| Crystal | Symmetry | Case | Theory | Remark | Result | measured |
|---|---|---|---|---|---|---|
| CsInCl2 | Cmcm | - | DFT (LDA) | - | directionally averaged hole effective mass (harmonic mean) 0.618 mₑ | - |
| rutile SnO2 | P42/mnm | - | PET-OMAD-S (machine-learned potential) | - | volume per atom 12 Å3/atom | volume = 11.92 Å³/atom (diffraction) |
| TaHfC2 (tantalum hafnium carbide) | P-3m1 | - | DFT-PBE | - | resistivity–mean free path product in the basal plane 12.65 10⁻¹⁶ Ω m²; product of resistivity and electron mean free path along the c direction 13.98 10⁻¹⁶ Ω m² | - |
| RbSnI3 (rubidium tin iodide) | Pm-3m | - | B3LYP | - | calculated Eg (direct) 1.478 eV | - |
| WMo4C5 | Amm2 | - | DFT-PBEsol | - | unit cell dimension a 2.810 angstrom; unit-cell edge length b 14.47 angstrom; length of lattice vector c 5.009 angstrom; calculated density 10.23 g/cc; average distance from each atom to its closest neighbor 2.180 angstrom; min. W–1NN distance 2.179 angstrom | - |
| Ga3Al3P5As | Pmm2 | - | PBE+D3(BJ) | - | directionally averaged hole effective mass (harmonic mean) 0.273 mₑ | - |
| Ti3VSi4 (titanium vanadium silicide) | Pmmm | - | DFT-PBE | - | formation energy from the elements -0.5 eV per atom | - |
| Hf2Ba2P3Cl3 | P-6m2 | - | PET-OMAD-S (machine-learned potential) | - | volume per atom 24 Å3/atom | - |
| Ga3InAs2Sb2 | P3m1 | (0001)-plane biaxial strain: +2.4% | PET-MAD-S 1.6 (machine-learned potential) | - | volume per atom 28 Å3/atom | - |
| In2TeSe | R3m | - | PET-OMAD-S+D3(BJ) (machine-learned potential) | - | elastic tensor component C44 12.75 GPa; ν_VRH 0.300 | - |
| HfNiSi2 (hafnium nickel silicide) | Pmm2 | under 20 GPa pressure | DFT-PBEsol | - | average DOS within approximately ±0.4 eV of the Fermi level 0.388 states/eV per atom | - |
| ordered In0.5Al0.5Sb | P3m1 | - | GW (G0W0@PBE) | - | calculated E_gap 0.7 eV | - |
| Al5InP2As4 | Pmm2 | - | DFT-PBEsol | - | volume per atom 23 Å3/atom | - |
| CoPt4Ni3Si8 | Pm | +1.6% uniaxial strain along [001] | DFT-PBE | doubtful: the result may have an error that comes from the set-up or the analysis | maximum first-shell Ni–neighbour separation r_max 2.801 angstrom | - |
| TaNbC (tantalum niobium carbide) | P3m1 | (11-20)-plane biaxial strain: +1.5% | DFT-PBEsol | - | unit cell dimension a 3.129 angstrom; length of lattice vector c 5.008 angstrom; calculated density 11.32 g/cc; average distance from each atom to its closest neighbor 2.179 angstrom; min. Ta–1NN distance 2.176 angstrom; maximum first-shell Ta–neighbour separation r_max 2.200 angstrom | - |
| HfTa4W2C7 | R3m | - | PET-OMat-S (machine-learned potential) | - | G_VRH 184.4 GPa; isotropic Young's modulus in the Voigt–Reuss–Hill (VRH) scheme 461.8 GPa; elastic tensor component C11 536.8 GPa; elastic tensor component C12 181.7 GPa; elastic tensor component C13 209.6 GPa; elastic tensor component C33 519.4 GPa | - |
| ordered W0.5Mo0.5Se2 | P-6m2 | - | r2SCAN+D3(BJ)-ATM | without LO-TO splitting | top zone-centre optical mode 355 cm⁻¹ | - |
| CrSbO4 | Cmcm | - | DFT-HSE06 | not the ground state | calculated E_gap 2.7 eV | - |
| LiLaSn2O6 (lithium lanthanum tin oxide) | Pmm2 | - | LAK | - | calculated Eg (direct) 3.410 eV | - |
| TaNbTiN3 | P-62m | - | DFT-PBEsol | - | volume per atom 11 Å3/atom | - |
| AlCu2InO4 | P-3m1 | -2.4% biaxial strain in the (0001) plane | PBE+D3(BJ) | - | calculated Eg (direct) 1.154 eV | - |
| ordered Ta0.5Nb0.5C | C2/m | C2/m ordering | DFT-PBEsol | - | average DOS within approximately ±0.4 eV of the Fermi level 0.333 states/eV per atom; G_VRH 223.1 GPa; isotropic Young's modulus in the Voigt–Reuss–Hill (VRH) scheme 547.0 GPa; maximum zone-centre vibrational frequency of the computational cell 677.4 cm⁻¹; relative energy vs. Cm ordering -0.141 meV per atom | - |
| IrRhAl2 | P4/mmm | - | DFT-r2SCAN | - | minimum optical phonon frequency ω_min at the Γ point (imaginary modes negative) 127.1 cm⁻¹ | - |
| SnSi3O8 | P2/m | - | DFT-PBEsol | without LO-TO splitting | top zone-centre optical mode 917 cm⁻¹ | - |
| CaZrO3 (calcium zirconium oxide) | P4mm | - | DFT-PBEsol | without LO-TO splitting | top zone-centre optical mode 594 cm⁻¹ | - |
| hexagonal La2O3 | - | uniaxial strain ε = +2% along [0001] | GW (G0W0@PBEsol) | - | calculated E_gap 5.5 eV | unstrained La2O3 (P-3m1): band gap = 5.4 eV (single crystal, optical absorption edge) |
| Pb2ZnF6 (lead zinc fluoride) | I4/mmm | under 2.5 GPa pressure | optB88-vdW | - | directionally averaged hole effective mass (harmonic mean) 1.201 mₑ | - |
| PbCl2 (lead chloride) | - | two-dimensional crystal | DFT-PBE | - | directionally averaged hole effective mass (harmonic mean) 1.878 mₑ | - |
| Sb3Se2S | P-3m1 | - | SCAN | - | calculated E_gap 0.0 eV | - |
| HfMoN2 (hafnium molybdenum nitride) | P-6m2 | - | DFT-PBEsol | - | volume per atom 11 Å3/atom | - |
| In6Se7 (indium selenide) | P21/m | - | PET-OMat-S (machine-learned potential) | - | volume per atom 27 Å3/atom | In6Se7 (P21): volume = 25.55 Å³/atom (diffraction) |
| AsPTe3 | C2/m | - | PET-OMAD-S+D3(BJ) (machine-learned potential) | - | G_VRH 23.65 GPa; isotropic Young's modulus in the Voigt–Reuss–Hill (VRH) scheme 60.33 GPa; ν_VRH 0.276 | - |